* tetragonal yttrium oxychloride (P4/nmm): rev-vdW-DF2 volume per atom 16.8 Å³ per atom; vs lab value: volume = 16.75 Å³/atom (diffraction)
* cubic Cu2CoO4 (copper cobalt oxide) (Fd-3m): r2SCAN ρ 6.00 g/cm^3, decomposition energy (negative if stable) 77 meV per atom, cohesive energy Ec 4.26 eV per atom, total density of states (TDOS) at EF 0.38 per eV per atom
* rhombohedral manganese(III) fluoride (MnF3) (R-3): PBE0 DFT-PBE0 energy gap Eg 1.71 eV
* AgCrO(SO4) (C2/c): r²SCAN+U net spin moment 0.00 Bohr magnetons per atom
* tetragonal Cs5Rb2Ni2F11 (cesium rubidium nickel fluoride) (I4/mmm): r2SCAN volume per atom 20.2 Å³ per atom
* CsCl-type ruthenium monosilicide: PBE modulus of rigidity 104.9 GPa, Young's modulus 277 GPa
* orthorhombic Rb5NaSe3 (rubidium sodium selenide) (Amm2): HSE06 computed min. direct gap 2.59 eV
* monoclinic KAlTe2 (potassium aluminum telluride) (C2/c): HSE06 computed VBM–CBM gap 2.82 eV
* orthorhombic ZnAlPSe (Pmc21): r2SCAN volume per atom 21.9 Å³ per atom
* cubic Co8FeS8 (cobalt iron sulfide) (Fm-3m), double counting: fixed, kelvin: 600: PBEsol+DMFT at 600 K with a fixed double counting, paramagnetic DMFT bandgap Eg in the PM phase 0.0 eV, DFT+DMFT mass enhancement factor 1.5, Sommerfeld constant per formula unit calculated within DMFT 27.4 mJ/(mol K²), max. long-lived local moment mz (DMFT, PM phase) 0.2 μB, largest instantaneous local magnetic moment along one axis from DMFT 1.64 μB
* FrCuF3 (Pbcn): r2SCAN formation energy per atom -2.30 eV per atom
* monoclinic niobium oxytribromide (NbOBr3) (C2), spin polarisation off: vdW-DF3-opt2 computed min. direct gap 1.36 eV
* cubic Ni-Au-Zn compound NiAuZn2 (Fm-3m): r2SCAN ρ 11.76 g/cm^3, decomposition energy (negative if stable) 66 meV per atom, cohesive energy Ec 2.93 eV per atom, total density of states (TDOS) at EF 0.40 per eV per atom
* MnB2O4 (Ama2): r²SCAN+U formation energy per atom -2.50 eV per atom
* rhombohedral sodium lutetium sulfide (NaLuS2) (R-3m), gap: HSE06, wavelength: 450, thickness: 500: an independent-particle absorption spectrum (r²SCAN+rVV10, shifted to HSE06's gap) Vd 17.9
* cubic Rh2Sb (rhodium antimonide) (Fm-3m): r²SCAN+rVV10 net spin moment 0.00 Bohr magnetons per atom